First-principles data

Crystal & Space group & experiment & Functional & Remark & Energy of formation [eV per atom] \\
\hline
hexagonal CuBaGe & P6_3/mmc & - & OFR2 & doubtful: it includes the strain energy of another functional's geometry & -0.40 \\
triclinic Sc2ZnSeTe3 & P1 & - & PBEsol & - & -0.82 \\
rhombohedral ZnHg3Se2Te2 & R3m & - & rVV10 & - & -0.16 \\
tetragonal Sc4GaN5 & I-4 & - & LDA & doubtful: it includes the strain energy of another functional's geometry & -1.64 \\
monoclinic PtSeS & P2/m & - & r2SCAN+D3(BJ) & - & -0.47 \\
SrYInSnO6 & R3 & - & LDA & doubtful: it includes the strain energy of another functional's geometry & -2.72 \\
rhombohedral InCsCl3 & R-3 & - & MS0 & - & -1.57 \\
monoclinic AgRbSeTe2 & C2/c & - & r²SCAN & - & -0.46 \\
ZrMg2Ga & I4/mmm & - & r²SCAN & - & -0.12 \\
rhombohedral ReV3Ta2 & R-3m & - & r²SCAN & - & -0.33 \\
hexagonal Ag2Ti & P6/mmm & - & AM05 & doubtful: it includes the strain energy of another functional's geometry & 0.06 \\
tetragonal InIr2Sr2Si & P4mm & - & r2SCAN+SOC & - & -0.59 \\
Ti2NbN3 & Immm & - & optB88-vdW & - & -1.77 \\
hexagonal InAuZr & P6_3/mmc & - & HSE06 & doubtful: it includes the strain energy of another functional's geometry & -0.48 \\
cubic CuNiTiMg & F-43m & - & PBEsol & - & -0.17 \\
orthorhombic GaAlCuO4 & Imma & - & PBEsol & - & -1.90 \\
orthorhombic Mn2MgO3 & Immm & - & TM & not the ground state; doubtful: it includes the strain energy of another functional's geometry & -1.86 \\
AlB2-type MgB2 & - & formation enthalpy = -51.5 kJ/mol (calorimetry) & PBEsol & - & -0.13 \\
NaGeSb & P63mc & - & r²SCAN & - & -0.25 \\
Ti2Ge2O7 & C2/m & - & MACE-MPA-0 (machine-learned potential) & doubtful: it relaxed to a cell whose proportions differ from the given one's by over 8% & -2.32 \\
trigonal TiTa2SiC4 & P3m1 & - & vdW-DF3-opt1 & - & -0.07 \\
tetragonal Co3Ru3NbTa & P4mm & - & HSE06 & - & 0.04 \\
trigonal Ag2NaRbSe2 & P-3m1 & - & r²SCAN & - & -0.77 \\
tetragonal GaMnV & I4mm & - & PBEsol & - & -0.26 \\
Zr2MoPt & Fm-3m & - & LDA & - & -0.58 \\
HgRhF6 & R-3 & - & SevenNet-l3i5 (machine-learned potential) & - & -1.51 \\
monoclinic Al2Cu2SeSTe2 & C2 & - & PBEsol & - & -0.46 \\
BaMgCu & P4/nmm & - & PBEsol & - & -0.01 \\
orthorhombic Ti2VHfN4 & Pmmm & - & PBEsol & - & -1.69 \\
cubic Ir7Fe & Fm-3m & - & LDA & not the ground state; doubtful: it includes the strain energy of another functional's geometry & 0.02 \\
trigonal NbWC & P-3m1 & - & r2SCAN+SOC & - & -0.33 \\
trigonal Ge2SnS2Te & P3m1 & - & OFR2 & - & -0.21 \\